{"compound": "orthorhombic Ge₃HfO₈", "space_group": "Cmmm", "method": "PET-OMat-S (machine-learned potential)", "atomic volume [Å³/atom]": 11}
{"compound": "cubic Rb₂NaAlCl₆", "space_group": "Fm3̄m", "method": "DFT-r2SCAN", "atomic volume [Å³/atom]": 26}
{"compound": "SnS", "space_group": "Cmc21", "system": "at 1 GPa", "method": "rev-vdW-DF2", "atomic volume [Å³/atom]": 24, "experimental value": "SnS (Pnma) at ambient pressure: volume 24.31 Å³/atom (diffraction)"}
{"compound": "monoclinic GePbN₂O", "space_group": "Cm", "method": "LAK", "atomic volume [Å³/atom]": 18}
{"compound": "AuB", "space_group": "I4/mmm", "method": "DFT-r2SCAN", "atomic volume [Å³/atom]": 14}
{"compound": "orthorhombic Hf₃GaN₂", "space_group": "Immm", "method": "DFT-PBEsol", "atomic volume [Å³/atom]": 14}
{"compound": "δ-Al₃Ni₂", "system": "-2% [112̄0] uniaxial strain", "method": "DFT-r2SCAN", "atomic volume [Å³/atom]": 13}
{"compound": "chalcopyrite CuBSe₂", "system": "(100) plane strained biaxially by -1.5%", "method": "HISS+SOC", "atomic volume [Å³/atom]": 17}
{"compound": "Sn3Ge5", "space_group": "P-43m", "method": "DFT-PBEsol", "atomic volume [Å³/atom]": 27}
{"compound": "tetragonal ScTiZr₆Cu₄", "space_group": "I4mm", "method": "HSEsol", "atomic volume [Å³/atom]": 18}
{"compound": "tetragonal ZnTl₂SnSb₄", "space_group": "I4̄2m", "method": "DFT (LDA)", "atomic volume [Å³/atom]": 33}
{"compound": "hexagonal LaGaO₃", "space_group": "P6₃/mmc", "method": "DFT-HSE06", "atomic volume [Å³/atom]": 14, "experimental value": "LaGaO3 (Pnma): volume 11.74 Å³/atom (diffraction)"}